aluminum chloride AlCl₃, 2D slab, in-plane εxx = εyy = +1% by r2SCAN → calculated band gap Eg 6.36 eV
monoclinic ZrO₂ [P2₁/c] by HSE06 → calculated band gap Eg 5.22 eV; vs experiment: band gap = 5.5 eV
ordered Cd₀.₈Zn₀.₂Se₀.₂S₀.₈ [Cm] by PBEsol → calculated band gap Eg 0.92 eV
zinc blende AlP, shear strain of +1.5% between the [110] and [001] directions by PBE0 → calculated band gap Eg 3.02 eV; vs experiment: unstrained AlP (F-43m): band gap = 2.45 eV (300 K, indirect)
niobium vanadium arsenide Nb₃V₃As₂ [R32], uniaxially strained by -0.8% along [112̄0] by PBE → calculated band gap Eg 0.00 eV
titanium tungsten nickel silicide Ti₂WNiSi₄ [Pm], -3% isotropic strain within the (100) plane by PBEsol → calculated band gap Eg 0.00 eV
rhombohedral LaAlO3 [R-3c] by HSE06 → calculated band gap Eg 5.50 eV; vs experiment: band gap = 5.6 eV (single crystal, optical measurement)
CdHgSe2 [P4/mmm], started as Amm2 by PBE+D3(BJ) → calculated band gap Eg 0.00 eV
Ga2AlAs2Sb [P3m1] by PBE → calculated band gap Eg 0.00 eV
GeSn₂C₃ [P3m1] by LDA → calculated band gap Eg 0.00 eV
barium tin titanium oxide Ba₂SnTiO₆ [P4mm] by HSEsol → calculated band gap Eg 3.57 eV
zirconium tungsten molybdenum sulfide ZrWMo₂S₈ [Pmm2], +2% axial strain along [100] at fixed cross-section by PBE+D3(BJ) → calculated band gap Eg 0.00 eV